DFT results

bismuthinite (bismuth sulfide) (space group Pnma)
functional: r2SCAN+D3
elastic constant C33: 67.9 GPa
elastic constant C44: 33.8 GPa
elastic constant C66: 6.7 GPa

cubic potassium manganese fluoride
functional: HSE06+D3
lattice constant a: 4.175 Å
experimental value: a = 4.19 Å (perovskite, 298 K, cubic or pseudocubic cell)

cadmium silicon phosphide chalcopyrite
functional: r2SCAN
isotropic shear modulus: 42.9 GPa
isotropic Young's modulus: 110 GPa
elastic constant C11: 128 GPa
elastic constant C12: 59.0 GPa
elastic constant C13: 67.1 GPa
elastic constant C33: 111 GPa

alunite (KAl3(SO4)2(OH)6)
functional: PBE0
lattice constant a: 6.999 Å
lattice constant c: 17.522 Å
experimental value: a = 6.982, c = 17.32 Å (alunite)

ZnAs (space group Pbca)
functional: HSE06+D3
volume: 18.7 Å³ per atom
experimental value: volume = 19.46 Å³/atom (100 K, diffraction)

α-manganese sulfide, structure relaxed at the r²SCAN level
functional: r2SCANh
computed band gap: 2.71 eV

NaCl-type rubidium iodide
functional: PBE
lattice constant a: 7.490 Å
experimental value: a = 7.34 Å (298 K)

ZrSnS3 (space group Pnma)
functional: r2SCAN+D4
volume: 24.3 Å³ per atom
experimental value: volume = 23.63 Å³/atom (295 K, diffraction)